Task: estimate the DFT (r2SCAN) result for CaLu3CO3 in #221.
Answer: formation enthalpy -2.6 eV/atom

Task: estimate the hybrid DFT (HSE06) result for pyrite-type MgSe2 in Pa-3.
Answer: theoretical band gap 2.6 eV

Task: estimate the DFT (r2SCAN) result for Lu2PdC3 in #129.
Answer: magnetic moment 0.0 μ_B/atom

Q: What does r²SCAN, of the electrons alone, at long wavelengths give for MgAl2SiN4 in #4?
A: The birefringence δ is 0.039 and the refractive index is 2.041.

Q: What does DFT (r2SCAN) give for MgMoO4 in #2?
A: The theoretical minimum direct energy gap is 4.77 eV.
In the lab, MgMoO4 (C2/m) shows a band gap of 4.97 eV (single crystal, optical absorption edge).

Q: What does HSEsol give for Sc2Au3Sb3 in #44?
A: The magnetic moment is 0.0 μ_B/atom.

Q: What does hybrid DFT (HSE06) give for ZrTiO4 in #4?
A: The theoretical minimum direct energy gap is 4.18 eV.
When ZrTiO4 (alloy, Pbcn) is measured, the band gap is 3.65 eV (diffuse reflectance at room temperature).

Task: estimate the DFT (r2SCAN) result for Ca2TeF2 in #164.
Answer: mean atomic volume 21 A^3/atom

Task: estimate the DFT (r2SCAN) result for HfTi3Ir4SnSb3 in #215.
Answer: magnetic moment 0.0 μ_B/atom

Q: What does DFT (r2SCAN) give for BeCP2 in #122 (temperature: 300)?
A: The lattice thermal conductivity along the c axis at 300 K (BTE, r2SCAN) is 145.71 W/m·K.

Task: estimate the r²SCAN+rVV10 result for Mg2ZrN2 in P-3m1.
Answer: B_0 121 GPa

Task: estimate the isotropic Eliashberg theory in r²SCAN result for V4Mo2C5 in #12 (spin-orbit: if heavy).
Answer: T_c from the isotropic Eliashberg equations using r2SCAN with any SOC correction applied 1.7 K